YSc2Sb3 [I4/mmm]; SevenNet-0 (machine-learned potential); volume: 27.5 Å³/atom
MnCu2Ga [Fm-3m]; SevenNet-l3i5 (machine-learned potential); volume: 13.1 Å³/atom
Hf4Fe2PdPtSb4 [I-4]; PET-OMat-S (machine-learned potential); volume: 20.1 Å³/atom
La6CN2 [P-1]; PBEsol; volume: 25.6 Å³/atom
NiCo3Al4 [Cmmm]; r²SCAN; volume: 11.4 Å³/atom
BaScAuSe3 [P21/m]; PET-MAD-S 1.6 (machine-learned potential); volume: 26.0 Å³/atom
magnesium telluride [R-3m]; rVV10; volume: 33.4 Å³/atom; vs expt.: MgTe (P63mc): volume = 32.42 Å³/atom (diffraction)
Ca6SbP5 [P31m]; PBEsol; volume: 24.7 Å³/atom
TlInF3 [I4/mmm]; r²SCAN; volume: 18.6 Å³/atom
ordered Zr3Se1.5S0.5 [Amm2]; PBEsol; volume: 20.3 Å³/atom
AuSb2F12 [P-1]; r²SCAN+D3(BJ); volume: 14.1 Å³/atom
La3InGa [Fmmm]; PET-MAD-S 1.6 (machine-learned potential); volume: 29.8 Å³/atom
Ta2WB6 [R-3m]; PBEsol; volume: 8.9 Å³/atom
CoPt3Ni3 [Imm2]; EAM (force field); volume: 12.5 Å³/atom
PbClI [P3m1]; r²SCAN+rVV10; volume: 36.2 Å³/atom
NbCrN [P4/nmm]; PET-OMat-S (machine-learned potential); volume: 11.4 Å³/atom; vs expt.: volume = 11.36 Å³/atom (diffraction)
Mn2Ge [I4/mmm]; r²SCAN; volume: 15.3 Å³/atom
CaFePC [P4/nmm]; r²SCAN; volume: 14.6 Å³/atom
Mg2Pd3Sn3 [P63/mcm]; SevenNet-0 (machine-learned potential); volume: 20.0 Å³/atom
ordered ZnTa0.5Nb1.5N4 [R-3m]; LDA; volume: 11.5 Å³/atom
GaAlO3 [R3c]; MACE-MPA-0 (machine-learned potential); volume: 9.3 Å³/atom
Y2RhAl4Ge2 [I4/mmm]; PET-OMat-S (machine-learned potential); volume: 19.3 Å³/atom
Mg2CuAl [P4mm]; r²SCAN; volume: 17.2 Å³/atom
Mn2ReCdGe2 [Cccm]; HSE06; volume: 18.5 Å³/atom
TiMnRuSn [F-43m]; MACE-MPA-0 (machine-learned potential); volume: 15.3 Å³/atom
tin ditelluride [P4_2/nmc]; HSE06+D3(BJ); volume: 34.1 Å³/atom
HfAu4 [Fmmm]; r²SCAN; volume: 18.2 Å³/atom
strontium lanthanum gallate [I4mm]; SevenNet-l3i5 (machine-learned potential); volume: 13.7 Å³/atom
LaScTi2O6 [R3]; r²SCAN; volume: 12.1 Å³/atom
Pd4CuSn [C2/m]; PBEsol; volume: 14.9 Å³/atom
ZrNiCuAl [P-6m2]; MACE-MPA-0 (machine-learned potential); volume: 15.2 Å³/atom
Ta5Nb6Pd [Immm]; MACE-MPA-0 (machine-learned potential); volume: 18.0 Å³/atom